Simulation summary

crystal, space group, case, functional, remark, result, experiment
ordered W0.5Mo0.5, "R-3m, rhombohedral", at 3 GPa, r2SCAN+SOC, -, theoretical energy gap 0.0 eV, -
InAlAsBi, "P3m1, trigonal", -, LDA, -, average volume per atom 29 Å³ per atom, -
Li4CuAsF3, P6/mmm, at 3 GPa, PBEsol, -, unit cell dimension a 5.023 Å; lattice constant c 4.867 Å; ρ_calc 3.486 g/cc; mean NN distance 1.965 Å; min. As–1NN distance 2.434 Å; longest As–X distance (X = first-shell neighbor) 2.434 Å, -
ordered Pd2Ge0.5Si0.5, "P-6m2, hexagonal", -, PBEsol, -, formation energy per atom -0.5 eV/atom, -
hexagonal GaP, -, -0.8% uniaxial strain along [0001], MACE-MPA-0 (machine-learned potential), -, average volume per atom 21 Å³ per atom, unstrained GaP (F-43m): volume 20.24 Å³/atom (diffraction)
NbZrCN, "R3m, rhombohedral", -, TPSS, doubtful: it includes the strain energy of another functional's geometry, formation energy per atom -1.2 eV/atom, -
Ti3Nb2VN6, "Amm2, orthorhombic", "+3% biaxial strain in the (001) plane, other dimensions held", PET-OMat-S (machine-learned potential), -, "strain energy Es 35.19 meV atom⁻¹; average in-plane normal stress (+ tensile, − compressive) 17.46 GPa", -
ordered PtSi0.25Ge0.75, "Pm, monoclinic", -, optB88-vdW, -, average volume per atom 17 Å³ per atom, -
YNbO4, "Cmmm, orthorhombic", -, PBEsol, -, average volume per atom 13 Å³ per atom, YNbO4 (C2/c): volume 12.22 Å³/atom (diffraction)
GeSb2Se2Te2, "R3m, rhombohedral", -, r2SCAN0, doubtful, theoretical smallest valence-to-conduction band gap at the same k-point 0.469 eV, -
NbW2Mo2Si10, "Fmmm, orthorhombic", -0.8% biaxial strain in the (100) plane, PBEsol, -, longest Mo–X distance (X = first-shell neighbor) 2.620 Å; perpendicular strain ε⊥ along the (100) normal 0.273 %, -
ZrNb2N3, "P-62m, hexagonal", -, PBE, -, formation energy per atom -1.3 eV/atom, -
Li6CSe, "P-6m2, hexagonal", at 3 GPa, r2SCAN, -, ΔV/V0 -6.625 %, -
TaN, P-62m, +1.6% uniaxial strain along [0001], RPBE, -, density of states within about 0.2 eV of the Fermi energy 0.095 states/eV per atom, -
Cu2GaAlSe4, "I-4, tetragonal", +1.5% uniaxial strain along [100], PBE, -, electron effective mass 0.08 mₑ, -
SbBN2, P-3m1, -, HSE06@PBE, -, theoretical smallest valence-to-conduction band gap at the same k-point 2.721 eV, -
CrP, P63/mmc, -, r2SCAN, doubtful: it includes the strain energy of another functional's geometry, relative energy vs. the Pnma polymorph 74.38 meV atom⁻¹, -
HfSn3S7Se, "Pm, monoclinic", "+2% uniaxial strain along [100], other dimensions held", LDA, -, theoretical energy gap 0.0 eV, -
La2CrO6, "I-42m, tetragonal", "-1.5% biaxial strain in the (001) plane, other dimensions held", PBE, doubtful, electron effective mass 1.46 mₑ, -
SrNiCr3O8, "R-3m, rhombohedral", -, PBE+U, -, formation energy per atom -2.1 eV/atom, -
Ag2In2SSe3, "C2, monoclinic", "-2.25% uniaxial strain along [100], other dimensions held", PBE, -, strain energy Es 2.704 meV atom⁻¹; uniaxial normal stress (compression negative) -1.312 GPa, -
VIrSi, "F-43m, cubic", -, PET-OMat-S (machine-learned potential), -, average volume per atom 16 Å³ per atom, -
MnZnS2, Cm, +1% biaxial strain in the (010) plane, PET-OMat-S (machine-learned potential), -, average volume per atom 21 Å³ per atom, -
TiTaSi, "Ima2, orthorhombic", -, optB88-vdW, -, density of states within about 0.2 eV of the Fermi energy 0.607 states/eV per atom, -
zinc-blende FeN, F-43m, +1.2% biaxial strain in the (001) plane, PET-MAD-S 1.6 (machine-learned potential), -, "strain energy Es 2.808 meV atom⁻¹; average in-plane normal stress (+ tensile, − compressive) 3.894 GPa", -
Ni3Cu, "I4/mmm, tetragonal", "+3% uniaxial strain along [110], other dimensions held", PBE, -, density of states within about 0.2 eV of the Fermi energy 1.269 states/eV per atom; mean magnitude of the group velocity on the Fermi surface 2.067 10⁵ m/s; spin polarization near the Fermi level -68.97 %; largest on-site spin moment 0.575 μB; strain energy Es 8.522 meV atom⁻¹; uniaxial normal stress (compression negative) 7.878 GPa, -
TiTaNbC3, "I4mm, tetragonal", -1% uniaxial strain along [110], PBE, -, density of states within about 0.2 eV of the Fermi energy 0.334 states/eV per atom; strain energy Es 2.257 meV atom⁻¹; uniaxial normal stress (compression negative) -6.418 GPa, -
KLaTi2O6, "P4/mmm, tetragonal", -, PBE, -, theoretical energy gap 1.9 eV, -
lithium formate monohydrate (LiCH3O3), -, -0.5% biaxial strain in the (001) plane, PBE+D3(BJ), -, "strain energy Es 0.056 meV atom⁻¹; average in-plane normal stress (+ tensile, − compressive) -0.164 GPa", -
cubic K3Sb, "Fm-3m, cubic", at 2 GPa, r2SCAN, -, electron effective mass 0.19 mₑ, -
Na2Sb2O3S3, "R3, rhombohedral", -, PBE, -, ρ_calc 3.731 g/cc; mean NN distance 2.265 Å; unit cell dimension a 5.513 Å; lattice constant c 22.00 Å; Sb-site bond distance averaged over the first neighbor shell 2.427 Å, -
fcc Fe, Fm-3m, -, PBEsol, not the ground state; doubtful, polycrystalline longitudinal sound velocity 7.803 km s⁻¹; transverse acoustic velocity vT in polycrystalline form 4.484 km s⁻¹; Debye temperature from elastic constants 691.7 K, "Fe (Im-3m): longitudinal speed of sound 5950 m/s, or 5.95 km/s (293 K), transverse speed of sound 3224 m/s (293 K, soft iron); Fe (bcc, Im-3m): Debye temperature 457 K (0 K, calorimetric)"